Calculated properties

ordered In0.5Al0.5N(010) slab (Pna21), 10.0 Å thick film
functional: GGA-PBE
calculated E_gap: 1.27 eV
lab value: In0.5Al0.5N (alloy, wurtzite, P63mc): optical gap = 2.56 eV (film, sputtered on sapphire, degenerate n-type 10^20-10^21 cm-3, Burstein-Moss shifted)

ordered HfGe0.5Si0.5Te (P-4m2)
functional: GGA-PBE
D(E) averaged from about 0.4 eV below to about 0.4 eV above E_F: 0.165 states/eV per atom

Al6As5Sb (P3m1), Ge(As) (site 2 of 5), 5% Ge doping
functional: GGA-PBE
remark: doubtful: the moment doesn't fit the electron count, so bands are partly filled on this k-mesh
total magnetization of the cell: 0.555 μ_B
highest spin moment of any atom: 0.035 μ_B

InBiSc2Te6 (Pm)
functional: HSE06
calculated E_gap: 0.32 eV

Li3Ag (Fm-3m)
functional: GGA-PBEsol
D(E) averaged from about 0.4 eV below to about 0.4 eV above E_F: 0.366 states/eV per atom

C11b WSi2, O(i)^0, -2.4% biaxial strain in the (001) plane, 27-atom supercell
functional: GGA-PBE
largest displacement magnitude among host-lattice atoms: 0.238 Å

chalcopyrite MgSnAs2
functional: HSE06
calculated E_gap: 1.08 eV

V4Fe4BiSb3 (P-43m)
functional: SevenNet-0 (machine-learned potential)
isotropic shear modulus μ (Hill approximation): 11.45 GPa
E_Hill: 33.23 GPa
Γ-point frequency of the computational cell's topmost phonon branch: 241.8 cm⁻¹
alloy formation enthalpy from the F-43m parent compounds VFeSb and VFeBi: 2.169 meV atom⁻¹
ν_H: 0.451
polycrystalline longitudinal elastic wave velocity v_l: 3.944 km/s

GdLuO3 (Pnma)
functional: HSE06
highest spin moment of any atom: 6.865 μ_B

InGaPAs (Cm)
functional: PET-OMAD-S+D3(BJ) (machine-learned potential)
mean atomic volume: 23.3 Å³/atom

NbWS2Se2 (P-6m2), vanadium replacing niobium, 1 of 4 replaced
functional: PBE+D3(BJ)
D(E) averaged from about 0.4 eV below to about 0.4 eV above E_F: 0.359 states/eV per atom
near-E_F spin polarization: -4.26 %
total magnetization of the cell: 1.931 μ_B
highest spin moment of any atom: 0.845 μ_B

ordered Sn0.5Ge0.5O2 (P21/c), Ge(Sn)^0, supercell size: 24 atoms
functional: PBE0
calculated largest energy gap near the Fermi level: 2.513 eV
calculated HOMO-LUMO gap: 2.513 eV

rock-salt MnO(110) slab (Fm-3m), 7.9 Å thick film
functional: GGA-PBE
remark: not the ground state
D(E) averaged from about 0.2 eV below to about 0.2 eV above E_F: 0.470 states/eV per atom
near-E_F spin polarization: 25.44 %
highest spin moment of any atom: 4.356 μ_B

ScInAl2O6 (R3)
functional: GGA-PBEsol
isotropic shear modulus μ (Hill approximation): 101.5 GPa
E_Hill: 257.6 GPa
Γ-point frequency of the computational cell's topmost phonon branch: 686.3 cm⁻¹
alloy formation enthalpy from the R3c parent compounds ScAlO3 and InAlO3: 4.604 meV atom⁻¹
ν_H: 0.269
polycrystalline longitudinal elastic wave velocity v_l: 7.895 km/s

IrCu(11-20) slab (P-6m2), 8.0 Å thick film
functional: GGA-PBEsol
surface formation energy: 2.50 J/m^2

ordered Ge0.5Si2Sn0.5C2 (Cm), V(C)^0 (site 2 of 4), supercell size: 30 atoms
functional: PBE+D3(BJ)
D(E) averaged from about 0.4 eV below to about 0.4 eV above E_F: 0.254 states/eV per atom

ordered Ga0.6Al0.4P0.4As0.6(11-20) slab (R3m), 4.0 Å thick film
functional: GGA-PBE
ionisation energy: 5.49 eV

CsLuS2 (P63/mmc), V(Lu)^0, 32-atom supercell, referenced to the pure elements
functional: GGA-PBEsol
remark: doubtful
ΔE_f: 9.73 eV

CdTe, (110) film, about 9 Å thick, with S for the outermost Te
functional: r²SCAN
EA: 4.31 eV

W2As3 (C2/m)
functional: GGA-PBEsol
D(E) averaged from about 0.4 eV below to about 0.4 eV above E_F: 0.399 states/eV per atom

Cs2PdPt2Se4(110) slab (Fmmm), 5.7 Å thick film
functional: rev-vdW-DF2
remark: doubtful: the cells may differ in a second way, such as a distortion that only some of them made, so their differences needn't come from the stated change
EA: 3.28 eV

Ge3Si3N8 (P-6), Ce substituting for Si, 1 in 6
functional: MACE-MPA-0 (machine-learned potential)
substitution energy E_sub: 2.20 eV

ScBiO2Se (Cmcm)
functional: MACE-MPA-0 (machine-learned potential)
Γ-point frequency of the computational cell's topmost phonon branch: 582.3 cm⁻¹

NiSi2 (Fm-3m)
functional: GGA-PBE
remark: doubtful
D(E) averaged from about 0.4 eV below to about 0.4 eV above E_F: 0.267 states/eV per atom

YScAlN3 (P3m1), O(N) (next to 3 Al and 3 Sc), 1 of 12 replaced
functional: r²SCAN
remark: doubtful: it includes the strain energy of another functional's geometry
substitution energy E_sub: -2.70 eV

zinc-blende InP (F-43m), As substituting for P, 1 in 16
functional: GGA-PBE
calculated largest energy gap near the Fermi level: 0.408 eV
calculated HOMO-LUMO gap: 0.408 eV
lab value: undoped InP (cubic (-43m), F-43m): band gap = 1.35 eV

ordered Al0.625In0.375P0.25As0.25Sb0.5 (Cm)
functional: PBE+D3
enthalpy of formation: -0.25 eV atom⁻¹

TaPt3 (Pmmn)
functional: r²SCAN
length of lattice vector a: 4.590 Å
b-axis lattice constant: 5.571 Å
c-axis length: 4.894 Å
lab value: a = 4.56, b = 5.538, c = 4.874 Å (diffraction, on the paper's own axes)

B1 AlAs
functional: PET-OMat-S (machine-learned potential)
enthalpy of formation: -0.19 eV atom⁻¹
lab value: AlAs (F-43m): formation enthalpy = -116.3 kJ/mol (298.15 K)

Cd2ZnS3 (C2)
functional: GGA-PBEsol
mean atomic volume: 22.7 Å³/atom

Co3PdSi4 (R3)
functional: r²SCAN
D(E) averaged from about 0.4 eV below to about 0.4 eV above E_F: 0.350 states/eV per atom

TaNbP2 (Cm), neutral P vacancy (site 4 of 6), 36-atom cell, from the pure elements
functional: GGA-PBEsol
ΔE_f: 4.51 eV